Simulation summary

Within HSE06@PBE, a free-standing 2D crystal of Bi3SbSe6 is found to have a calculated minimum vertical band gap of 1.546 eV.

Within HSE03, CdCo2O4 (Pmmn) is found to have a calculated minimum vertical band gap of 3.123 eV.

Within DFT-PBE, Ta3VO10 (Pm) (at 4 GPa) is found to have a calculated minimum vertical band gap of 1.017 eV.

monoclinic SnSi5C6 (Cm) ((001)-plane biaxial strain: -3.6%, cell clamped out of plane) was studied in DFT-PBEsol, where its calculated minimum vertical band gap equals 2.511 eV.

antifluorite Rb2S (Fm-3m) was studied in B3PW91, where its calculated minimum vertical band gap equals 3.938 eV.

Within MS2, tetragonal zirconium titanium oxide (ZrTi3O8) (P-4m2) (uniaxial strain ∥ [110]: +1.5%) is found to have a calculated minimum vertical band gap of 2.602 eV.

Within HSE06@PBE, monoclinic ZnGeO2 (Cm) is found to have a calculated minimum vertical band gap of 3.238 eV.

Within HSEsol, monoclinic tantalum niobium oxide (TaNbO5) (Pm) (uniaxial strain ∥ [001]: -1%) is found to have a calculated minimum vertical band gap of 4.075 eV.

triclinic Li2H6SeSO10 (P1) ((010) biaxial strain, ε = +0.8%) was studied in DFT-PBEsol, where its calculated minimum vertical band gap equals 4.075 eV.

Within PBE0@PBE, A-type Y2O3 (P-3m1) is found to have a calculated minimum vertical band gap of 7.077 eV. As measured, Y2O3 (Ia-3) has a band gap of 5.6 eV (approximate).

tetragonal Zr2GeSiO8 (I-4) (uniaxial strain ∥ [100]: -1.6%) was studied in HSE06@PBE, where its calculated minimum vertical band gap equals 6.271 eV.

Within r2SCAN+rVV10, hexagonal BN (P63/mmc) ((0001) biaxial strain, ε = +1%) is found to have a calculated minimum vertical band gap of 4.077 eV. In the lab, BN (hexagonal (layered), P63/mmc) shows a smallest direct gap of 6.42 eV (film, 300 K, photocurrent excitation spectroscopy).